First-principles data

tetragonal InN2Y [P4/nmm, No. 129] was studied in HSE06, where its theoretical smallest valence-to-conduction band gap at the same k-point equals 1.842 eV.

monoclinic GeMg2N4Si [Pc, No. 7] (+2.25% uniaxial strain along [100]) was studied in LDA, where its theoretical smallest valence-to-conduction band gap at the same k-point equals 3.783 eV.

monoclinic HfPtSe4 [P2/m, No. 10] was studied in HSE06 (remark: doubtful), where its theoretical smallest valence-to-conduction band gap at the same k-point equals 1.195 eV.

trigonal BiInS2 [P3m1, No. 156] was studied in HSEsol, where its theoretical smallest valence-to-conduction band gap at the same k-point equals 2.164 eV.

rhombohedral Al2BaO6Zr [R32, No. 155] was studied in r2SCAN, where its theoretical smallest valence-to-conduction band gap at the same k-point equals 3.551 eV.

Within GW (G0W0@PBE), GeSiO4 [Cmmm] is found to have a theoretical smallest valence-to-conduction band gap at the same k-point of 5.543 eV.

monoclinic MoO6W [P21, No. 4] (+3.38% shear strain between [100] and [010]) was studied in HSE06@PBE, where its theoretical smallest valence-to-conduction band gap at the same k-point equals 2.938 eV.

Within HSE06@PBE, scheelite O4SrW is found to have a theoretical smallest valence-to-conduction band gap at the same k-point of 6.347 eV.

dibasic lead sulfate (O6Pb3S) [P21/m, No. 11] was studied in HSE06@PBE, where its theoretical smallest valence-to-conduction band gap at the same k-point equals 3.839 eV.

monoclinic La4OS5 [Cm, No. 8] (-2.4% biaxial strain in the (001) plane) was studied in PBE, where its theoretical smallest valence-to-conduction band gap at the same k-point equals 2.314 eV.

In experiments on BN (hexagonal (h-BN), P63/mmc), the smallest direct gap is 6.45 eV (film, doped, 300 K, photocurrent excitation spectroscopy). Within non-SCC DFTB (tight binding), w-BN [P63mc, No. 186] (-3% uniaxial strain along [0001]) is found to have a theoretical smallest valence-to-conduction band gap at the same k-point of 8.592 eV.

As measured, LiCl (Fm-3m) has a band gap of 9.5 eV (rock-salt, approximate). Within GW (G0W0@PBEsol), rock-salt LiCl [Fm-3m] is found to have a theoretical smallest valence-to-conduction band gap at the same k-point of 9.063 eV.

Within PBE, orthorhombic AlGa2P3 [Imm2, No. 44] (+2.25% shear strain between [001] and [100]) is found to have a theoretical smallest valence-to-conduction band gap at the same k-point of 1.886 eV.

Within HSEsol, monoclinic GeO7Sc2Ti [Cm, No. 8] is found to have a theoretical smallest valence-to-conduction band gap at the same k-point of 5.981 eV.

Within PBEsol0, monoclinic BiSbSe3 [P21/m, No. 11] is found to have a theoretical smallest valence-to-conduction band gap at the same k-point of 0.911 eV.

When unstrained InGaO3 (β-Ga2O3 type, C2/m) is measured, the band gap is 3.3 eV (approximate). Within revPBE+D3(BJ), monoclinic InGaO3 [C2/m] (-1% uniaxial strain along [010]) is found to have a theoretical smallest valence-to-conduction band gap at the same k-point of 1.884 eV.

Experiment gives unstrained Al2S3 (α, P61) a band gap of 4.1 eV (300 K). Within PW91, Al2S3 [R-3] (on the lattice of Cr2S3) is found to have a theoretical smallest valence-to-conduction band gap at the same k-point of 2.387 eV.

CsTlHfF6 [P3m1] was studied in HSE06@PBE, where its theoretical smallest valence-to-conduction band gap at the same k-point equals 7.300 eV.

Within HSE06@PBE, trigonal AlB5N6 [P3m1, No. 156] (+2% uniaxial strain along [1-100], other dimensions held) is found to have a theoretical smallest valence-to-conduction band gap at the same k-point of 6.194 eV.

K2ScBO4 [F-43m] was studied in HSE06, where its theoretical smallest valence-to-conduction band gap at the same k-point equals 4.426 eV.

Within rSCAN, half-Heusler HfNiSi is found to have a theoretical smallest valence-to-conduction band gap at the same k-point of 1.390 eV.

monoclinic N2OSiZr [Cc, No. 9] was studied in SCAN, where its theoretical smallest valence-to-conduction band gap at the same k-point equals 3.808 eV.

zinc-blende CGe [F-43m, No. 216] (+3% biaxial strain in the (001) plane, other dimensions held) was studied in GLLB-SC, where its theoretical smallest valence-to-conduction band gap at the same k-point equals 3.309 eV.

Within HSE06@PBE, tetragonal ClCsI2Sr [P4/mmm, No. 123] is found to have a theoretical smallest valence-to-conduction band gap at the same k-point of 5.005 eV.